First-principles data

| compound | symmetry | case | functional | smallest direct quasiparticle gap from G0W0 on top of r2SCAN [eV] | energy of the minimum direct gap above Eg in r²SCAN-based G₀W₀ [eV] | experimental value |
|---|---|---|---|---|---|---|
| Li2TiO2 | P63/mmc | start: r²SCAN | G0W0 from r²SCAN | 1.81 | 0.19 | - |
| CdIn2S4 | Fd-3m | start: r²SCAN | G0W0 from r²SCAN | 2.51 | 0.14 | smallest direct gap = 2.5 eV (300 K, reflectivity) |
| LiHfPtGa | F-43m | start: r²SCAN | G0W0 from r²SCAN | 2.45 | 0.76 | - |
| magnesium tin nitride | Pna21 | start: r²SCAN | G0W0 from r²SCAN | 2.61 | 0.00 | MgSnN2 (alloy, Fm-3m): band gap = 2.3 eV |